(C4H3O2N2F)(C2H3OF3) (P21): calculated and measured properties

Volume
- calculated, r2SCAN+rVV10: 9.59 Å³/atom
- experiment: 10.18 Å³/atom (150 K, diffraction)